crystal; space group; experiment; method; volume [Å3/atom]
cubic antiperovskite Ca3AuN; -; volume 22.42 Å³/atom (diffraction); r2SCAN+rVV10; 21.9
AlCrVO7; P1; -; r2SCAN+U; 12.4
defect chalcopyrite MnGa2S4; -; MnGa2S4 (C2/c): volume 20.77 Å³/atom (diffraction); r2SCAN; 21.9
CdPdCl4; P-421m; -; r2SCAN+rVV10; 24.4
V3Cl5F; P-1; -; r2SCAN+U+rVV10; 20.1
CsPaSe3; R-3m; -; r2SCAN+rVV10; 35.7
NaGeO2(OH); P21; -; r2SCAN+rVV10; 11.5
Os2Ir3Be4; I4/mmm; -; r2SCAN; 11.2
HfMoAs; Pnma; -; r2SCAN; 16.9
Ag3SbS3; Cc; Ag3SbS3 (R3c): volume 21.94 Å³/atom (diffraction); r2SCAN+rVV10; 22.1
Cs2NaMnCl6; P42/mnm; -; PBE; 29.4
KLu2InTe4; C2/m; -; HSEsol; 32.7
TaIrB; Pmma; -; PBE; 12.6
calcite LuBO3; -; volume 11.31 Å³/atom (diffraction); HSE06; 11.4
NaLiScF5; Cmc21; -; r2SCAN; 13.9
Th2C2Br; C2/m; -; r2SCAN+rVV10; 20.6
ZrTaRu2; Fm-3m; -; r2SCAN; 16.4
montroseite VO(OH); -; -; r2SCAN+U; 8.8
DyNiO3; Pnma; -; PBE; 10.8
Na2BeSnS4; I-4; -; r2SCAN+rVV10; 22.0
O2N2H4S; Fdd2; -; PBE; 12.9
BaY2MgO5; Immm; -; r2SCAN; 13.8
Fe4NbO8; Cc; -; r2SCAN+U; 11.4
Na3SbO4; P2/c; volume 12.21 Å³/atom (diffraction); r2SCAN+rVV10; 12.0